Computed values

Calculations on GaCu$_2$BS$_4$ (space group #82) with LC-ωPBE yield a volume of 15.9 Å³/atom.
With r2SCAN, we obtain for ScGaAlN3 (space group I4mm) (at 5 GPa) a volume of 9.6 Å³/atom.
With HSE06, we obtain for MnNi (space group #166) a volume of 13.8 Å³/atom. When MnNi (P4/mmm) is measured, the volume is 11.89 Å³/atom (diffraction).
With MACE-MPA-0 (machine-learned potential), we obtain for Mg$_3$HgSe$_4$ (space group #215) a volume of 28.1 Å³/atom.
With PET-OMat-S (machine-learned potential), we obtain for GaIn$_4$PAs$_4$ (space group #44) (-1.6% uniaxial strain along [010]) a volume of 27.5 Å³/atom.
With r2SCAN, we obtain for AlGaSSe$_2$ (space group #9) (-3% biaxial strain in the (001) plane) a volume of 23.0 Å³/atom.
Calculations on B33 TiNi (space group #63) with PBEsol yield a volume of 13.3 Å³/atom. When TiNi (P21/m) is measured, the volume is 13.64 Å³/atom (diffraction).
Calculations on ZnRu$_2$Cr (space group #225) (at 10 GPa) with PET-MAD-S 1.6 (machine-learned potential) yield a volume of 12.4 Å³/atom.
With HSE06, we obtain for Bi$_6$ZrHf$_2$Ca$_3$ (space group #12) a volume of 29.8 Å³/atom.
With N12, we obtain for In$_4$NP$_2$Bi (space group #25) a volume of 25.1 Å³/atom.
Calculations on ZrAu2 (space group I4/mmm) with OFR2 yield a volume of 18.4 Å³/atom.
With r2SCAN, we obtain for In$_6$NP$_2$As$_3$ (space group #156) (-2% biaxial strain in the (0001) plane) a volume of 24.6 Å³/atom.